DFT results

Task: estimate the r2SCAN result for Si5H4 (space group Imm2).
Answer: m_e* 0.35 m_e

Q: What does r²SCAN+rVV10 give for γ-InSe?
A: The m_e* is 0.12 m_e.
Experiment gives it an electron mass of 0.138 m_e (gamma polytype, rhombohedral, in the basal plane, cyclotron mass measurement).

Task: estimate the r²SCAN+rVV10, without spin-orbit coupling result for K3AuSO4 (space group P-43m).
Answer: m_e* 0.80 m_e

Q: What does r²SCAN+rVV10 give for AgIn2SbBr6 (space group Fm-3m)?
A: The m_e* is 0.29 m_e.

Task: estimate the r2SCAN result for LiReO4 (space group P2/c).
Answer: m_e* 1.88 m_e

Task: estimate the r2SCAN result for InSeI (space group Pnma).
Answer: m_e* 0.23 m_e

Task: estimate the r²SCAN+rVV10 result for RbZnP (space group P4/nmm).
Answer: m_e* 0.25 m_e

Task: estimate the r2SCAN result for LuSbO4 (space group I41/a).
Answer: m_e* 0.39 m_e

Q: What does r2SCAN give for CaPtO3 (space group Cmcm)?
A: The m_e* is 1.27 m_e.

Task: estimate the r²SCAN+U+rVV10 result for NaMnCl3 (space group R-3).
Answer: m_e* 7.86 m_e

Task: estimate the r2SCAN result for HgWO4 (space group C2/c).
Answer: m_e* 0.81 m_e

Task: estimate the r²SCAN+rVV10 result for InBr (space group Cmcm).
Answer: m_e* 0.24 m_e